Sr₂Ir₂Sn (No. 71) by r2SCAN+rVV10 => cell volume per atom 24 Å³ per atom
D022 VNi₃ (No. 139) by r2SCAN => cell volume per atom 11 Å³ per atom; vs experiment: volume = 11.14 Å³/atom (diffraction)
ordered Mg₀.₈Zn₀.₂O (No. 12) by r2SCAN+rVV10 => cell volume per atom 9 Å³ per atom
Mo4N3 (Imm2) by r2SCAN => cell volume per atom 11 Å³ per atom